HfTe [R-3m]
functional: r2SCAN+rVV10
mass density: 9.47 g/cm3
E_coh: 4.95 eV/atom
DOS(EF): 0.71 per eV per atom

LiYbH₃ [Pm-3m]
functional: GGA-PBE
ΔEf: -0.46 eV/atom

KMn₃O₆ [Cmcm]
functional: GGA-PBE
ΔEf: -1.78 eV/atom

Nb₂Mo [I4/mmm], spin-restricted
functional: r²SCAN
mass density: 9.11 g/cm3
E_coh: 6.26 eV/atom
DOS(EF): 0.85 per eV per atom

GaGeI₅ [P-1]
functional: HSE
calculated electronic band gap: 2.53 eV

CeMn₂Ge₂N [P4/mmm]
functional: the learned potential PET-OMATPES, at its own relaxed structure and not DFT's
MLIP-relaxed volume: 15.82 Å³ per atom
formation energy from geometry optimization with a machine learning interatomic potential alone: -0.706 eV/atom
energy above hull (E_hull) from relaxation with only a machine learning interatomic potential: 48 meV atom⁻¹

delta-AgV₂O₅
functional: r²SCAN
maximum local moment m_max: 0.52 Bohr magnetons
μ0M: 0.12 T
E(lowest non-FM order) − E(FM): 0.0 meV per magnetic atom

MgAl2O4 [Imma]
functional: r²SCAN
bulk elastic modulus: 211 GPa
observed: MgAl2O4 (cubic, Fd-3m): bulk modulus 195 GPa (polycrystal, 293 K)

LiPrPtSn [F-43m], start: r²SCAN
functional: G0W0 from r2SCAN
remark: 4f levels left out
lowest direct QP gap from one-shot GW starting from r2SCAN: 1.51 eV
r2SCAN-based G0W0 direct–fundamental gap difference: 0.64 eV

Ca₂Zn₂P₂Te [R3m]
functional: r2SCAN+rVV10
magnetization M: 0.00 Bohr magnetons per atom

costibite CoSbS [Pmn21]
functional: GGA-PBE
calculated electronic band gap: 0.00 eV
observed: CoSbS (pararammelsbergite type, Pbca): band gap 0.5 eV (thermal gap, from data above 600 K, resistivity vs temperature)

LiCrO(SO4) [C2/c]
functional: r2SCAN+U
volume per atom: 10.8 Å³ per atom

TlAg₃Se₂ [P-3m1]
functional: HSE
calculated Eg^dir: 2.30 eV
mass density: 6.22 g/cm3
energy relative to the most stable decomposition products: 26 meV atom⁻¹

anticotunnite Li₂S
functional: r2SCAN+rVV10
volume per atom: 14.2 Å³ per atom
observed: Li2S (Fm-3m): volume 15.62 Å³/atom (diffraction)

ThGe2O6 [P-31m]
functional: HSE
calculated Eg^dir: 6.48 eV

Cs₂PoF₆ [P31c]
functional: DD-r2SCANH with spin-orbit coupling
calculated electronic band gap: 7.88 eV

BiPO4 [I41/amd]
functional: r²SCAN
calculated Eg^dir: 5.22 eV

Cs₄Sb₂S₅ [C2]
functional: r2SCAN+rVV10
magnetization M: 0.00 Bohr magnetons per atom

Rh₃Sn [P4/mmm]
functional: GGA-PBE
calculated electronic band gap: 0.00 eV

CaV2O5 [Pmmn]
functional: r2SCAN+U
ΔEf: -2.81 eV/atom

NaTl₂CuS₂ [P-4m2]
functional: r²SCAN
ΔEf: -0.48 eV/atom

RbCr₂AsTe₂ [P-6m2]
functional: r2SCAN+rVV10
mass density: 5.68 g/cm3
E_coh: 3.35 eV/atom

Li₂MnF₄ [P2₁/c]
functional: r2SCAN+U
mass density: 2.90 g/cm3
energy relative to the most stable decomposition products: 57 meV atom⁻¹

InTeI [P3m1]
functional: r2SCAN+rVV10
volume per atom: 39.6 Å³ per atom
observed: InTeI (P21/c): volume 38.96 Å³/atom (diffraction)

AgSnF₆ [P-1]
functional: constrained RPA (on r2SCAN's bands without spin)
ratio (cost of electron transfer between two ions)/(orbital broadening by hopping): 12.19
U/W for the frontier d manifold in the constrained random-phase approximation: 11.29
on-site Coulomb repulsion U in the frontier d bands from constrained RPA: 3.7 eV

Ca₃ScPd₁₂Ge₂ [P2₁/m]
functional: r²SCAN
volume per atom: 17.5 Å³ per atom

RuBeAl₂ [Fm-3m]
functional: r²SCAN
magnetization M: 0.00 Bohr magnetons per atom

NaPF₆ [P-31c]
functional: r²SCAN
magnetization M: 0.00 Bohr magnetons per atom

MoF₃ [P4/mmm]
functional: r²SCAN
volume per atom: 17.2 Å³ per atom
observed: MoF3 (Pm-3m): volume 14.81 Å³/atom (diffraction)

Na2CoO3 [Cmc21]
functional: r2SCAN+rVV10
maximum local moment m_max: 2.80 Bohr magnetons
μ0M: 0.00 T
E(lowest non-FM order) − E(FM): -309.4 meV per magnetic atom

NaCrSiO₄ [Imma]
functional: r2SCAN+U
volume per atom: 9.7 Å³ per atom

MgPd₂Ga [Fm-3m]
functional: r²SCAN
spin polarization of the current (negative for minority spin): 0.0 %